Simulation summary

- CoW [No. 221], at the lattice parameters of CoFe: HLE17 (remark: doubtful) average electron speed at the Fermi level 4.942 10⁵ m/s
- Ca4N2ClI [No. 166], (11-20)-plane biaxial strain: +2.4%: DD-RSH-CAM+SOC calculated band gap 3.5 eV
- K2MgGeS4 [No. 121]: LDA (VWN) calculated band gap 2.8 eV
- Rb2Ga2SeTe3 [No. 5]: GGA-PBEsol volume per atom 35 Å³ per atom
- LiHg2BSe4 [No. 82], (001)-plane biaxial strain: -1.5%: r2SCAN+D3(BJ)-ATM (remark: doubtful) mean electronic dielectric constant ε_∞ 8.299, mean long-wavelength refractive index 2.881
- Cs2Al2P2S [No. 12]: PET-OMat-S (machine-learned potential) lowest zone-centre optic mode frequency (negative when imaginary) 43.55 cm^-1, average lattice thermal conductivity at room temperature 1.812 W/(m·K), directionally averaged lattice thermal conductivity at room temperature without isotope scattering 1.814 W/(m·K)
- Pb2SnSiAs4 [No. 82]: r²SCAN mass density 6.449 g/cc, ⟨d_NN⟩ 2.548 Å, unit-cell edge length a 7.031 Å, lattice parameter c 8.967 Å, average Pb-site bond length (4 nearest neighbors) 3.013 Å
- AlZr2Ti [No. 123]: r²SCAN phonon-limited basal-plane resistivity at room temperature 49.97 μΩ cm, phonon contribution to the c-axis resistivity at room temperature 68.04 μΩ cm, electron-phonon coupling strength λ 1.031, electronic mean free path ℓ at room temperature 1.979 nm
- Rb2AuH [No. 166]: WC formation enthalpy -0.1 eV/atom
- sodalite-type Sr4Al6O12Te: r²SCAN lowest zone-centre optic mode frequency (negative when imaginary) 65.04 cm^-1
- Fr2Tl2I3Br [No. 6], ε_[001] = +2%, uniaxial: GGA-PBEsol (remark: without LO-TO splitting) highest-frequency Γ mode without LO–TO splitting 74 cm^-1
- BaCa3P4As4 [No. 8]: GGA-PBEsol formation enthalpy -0.7 eV/atom
- CaMg3SnN4 [No. 8]: GGA-PBEsol formation enthalpy -0.6 eV/atom
- Cs2Te5 [No. 12]: PET-OMAD-S (machine-learned potential) formation enthalpy -0.6 eV/atom
- InGe2NbO8 [No. 119]: HSE06+BSE lowest direct exciton binding energy 0.577 eV, lowest bright exciton energy 4.242 eV, refractive index n at 589 nm with electron-hole interaction 2.253
- Fe2PbO4 spinel: HSE (remark: not the ground state) bulk modulus B 151 GPa
- PoGa2Te4 [No. 87]: r²SCAN volume per atom 34 Å³ per atom
- Ge2N2O [No. 36], ε_[010] = +1%, uniaxial: HISS calculated E_g^dir 5.500 eV
- Ag2ZnIn [No. 65]: DFT-LDA calculated band gap 0.0 eV
- Cu3Al3SiSe8 [No. 81]: HSE calculated E_g^dir 2.600 eV
- MgZn2S3 [No. 156]: AM05 volume per atom 20 Å³ per atom
- Zn4Te3Se [P-43m]: GGA-PBEsol conduction-band effective mass 0.09 m₀
- YInGa2N4 [No. 82], (001)-plane biaxial strain: -2.4%: r²SCAN strain perpendicular to the (001) plane 3.678 %
- GaTe [No. 42]: rev-vdW-DF2 volume per atom 31 Å³ per atom; vs measured: GaTe (C2/m): volume = 29.94 Å³/atom (diffraction)
- CuAu-ordered CuInS2 [P-4m2], +3% biaxial strain in the (100) plane: TPSSh volume per atom 22 Å³ per atom; vs measured: unstrained CuInS2 (I-42d): volume = 21.04 Å³/atom (diffraction)
- Au2AlGaS4 [I-4]: GGA-PBEsol (remark: without LO-TO splitting) highest-frequency Γ mode without LO–TO splitting 420 cm^-1
- TaMoSi [No. 46]: GGA-PBEsol (remark: without LO-TO splitting) highest-frequency Γ mode without LO–TO splitting 454 cm^-1
- Al2AuZn3 [No. 166]: GGA-PBEsol formation enthalpy 0.0 eV/atom
- HfPtCu4 [No. 216]: PET-OMat-S (machine-learned potential) lowest zone-centre optic mode frequency (negative when imaginary) 95.27 cm^-1
- SnTaS3Se [No. 156]: HSE (remark: doubtful: it includes the strain energy of another functional's geometry) formation enthalpy -0.7 eV/atom
- half-Heusler NbIrSn, (001)-plane biaxial strain: -0.8%: GGA-PBEsol volume per atom 19 Å³ per atom
- Cu5Ga [No. 65]: HSEsol electronic DOS in a window of about ±0.2 eV centered on the Fermi energy 0.225 states/eV per atom